Ti3Ir2In3 (P-62m, hexagonal) / HISS / density of states within about 0.2 eV of the Fermi energy 0.152 states/eV per atom
Ca2ScSe3 (C2/m, monoclinic) / LDA / calculated electronic band gap 0.00 eV
GaAl6Sb3As4 (C2/m, monoclinic) / PBEsol / volume per atom 20.3 Å³ per atom
Sc2NiZn3 (R-3m, rhombohedral) / HLE17 / density of states within about 0.2 eV of the Fermi energy 0.880 states/eV per atom
ordered BeCd0.5Hg0.5Te2 (I-4, tetragonal) / PET-OMat-S+D3(BJ) (machine-learned potential) / bulk modulus B 50 GPa
GaAl4N2As3 (R3m, rhombohedral) / HSE06 / density of states within about 0.2 eV of the Fermi energy 0.028 states/eV per atom
Cu3S2 (R32) / r2SCAN / lattice parameter along the a axis 5.925 Å / unit-cell edge length c 7.455 Å / calculated density 5.600 g/cm3 / mean distance to the closest neighbouring atom 2.313 Å / mean nearest-neighbour (NN) distance of sulfur for a coordination number of 6 2.363 Å
SrCa3S4 (P4/mmm), +1.5% uniaxial strain along [110] / HSE06 / calculated electronic band gap 3.43 eV
FeNbF6 (Fm-3m) / LDA+U / magnetization M 0.38 μB per atom
CuGaSeTe (I212121), +0.8% biaxial strain in the (100) plane / PBEsol+D3(BJ)+U / calculated direct band gap 0.488 eV [measured: CuGaSeTe (I-42d): band gap 1.5 eV (film, optical transmittance and reflectance)]
Zr2Bi (I4/mmm, tetragonal) / r2SCAN / ΔEf -0.42 eV per atom
BaPt3Ga2 (P6/mmm, hexagonal) / PBEsol / stiffness matrix element C44 53.53 GPa / direction-averaged ωp 5.398 eV / ωp (basal plane) 3.269 eV / Drude plasma frequency for light polarized along c 8.127 eV / mean ρ0 × λ over crystal directions 15.29 10⁻¹⁶ Ω m² / (ρλ)_ab 30.63 10⁻¹⁶ Ω m²
lonsdaleite (C) / LDA / volume per atom 5.5 Å³ per atom [measured: volume 5.56 Å³/atom (diffraction)]
Cd3SbBrCl2 (Pm, monoclinic) / TASK / electron band mass 0.29 m0
RbH2PO3S (Cm, monoclinic) / PBEsol / volume per atom 15.1 Å³ per atom
KHg2AlS4 (I222, orthorhombic) / PET-MAD-S 1.6 (machine-learned potential) / volume per atom 26.1 Å³ per atom
BaPtGe3 (I4mm, tetragonal) / optPBE-vdW / density of states within about 0.2 eV of the Fermi energy 0.375 states/eV per atom
Cr2Ni3AuPd2 (Fmmm, orthorhombic) / r2SCAN / volume per atom 13.4 Å³ per atom
Ga2Se2Te (Immm, orthorhombic) / vdW-DF3-opt2 (remark: doubtful) / density of states within about 0.2 eV of the Fermi energy 0.442 states/eV per atom
ZnAl2O4 spinel (Fd-3m), -1.5% uniaxial strain along [111] / r²SCAN+D3(BJ) / calculated direct band gap 4.798 eV
CaZnGe (P63/mmc, hexagonal) / r2SCAN / density of states within about 0.2 eV of the Fermi energy 0.189 states/eV per atom
WSTe (R3m) / r²SCAN+rVV10 / volume per atom 21.5 Å³ per atom
HfMnRuRh (F-43m) / LDA / volume per atom 14.5 Å³ per atom
BaCuBi (P-6m2, hexagonal) / LDA / Debye temperature from elastic wave velocities 204.0 K
NbNi6Ga (P4/mmm, tetragonal) / MACE-MPA-0 (machine-learned potential) / ΔEf -0.32 eV per atom
Pb3CGe2 (I-4m2) / PBEsol / lowest zone-center optical phonon frequency (negative if imaginary) 23.97 cm^-1
Ag2MgI4 (P-42m, tetragonal) / WC / volume per atom 35.9 Å³ per atom
MgTiAu2Si2 (P-6m2, hexagonal) / r²SCAN-L / density of states within about 0.2 eV of the Fermi energy 0.333 states/eV per atom / spin polarization near EF 30.06 % / largest on-site spin moment 0.209 μ_B
MnFe2 (Cmcm, orthorhombic), -1.2% biaxial strain in the (100) plane / r2SCAN / maximum first-shell Mn–neighbour separation r_max 2.467 Å / out-of-plane strain ε⊥ for the (100) orientation 0.892 %
PbNb2O6 (C2/m, monoclinic) / PBEsol / static dielectric constant κ 28.6 [measured: PbNb2O6 (tungsten bronze): static permittivity 225 (ceramic, 298 K)]
Sc2AlN3 (C2/c, monoclinic) / LDA / volume per atom 10.1 Å³ per atom
V3Zn6Al2Ga (C2/m, monoclinic), -2.25% biaxial strain in the (001) plane, other dimensions held / r2SCAN / lowest zone-center optical phonon frequency (negative if imaginary) 128.0 cm^-1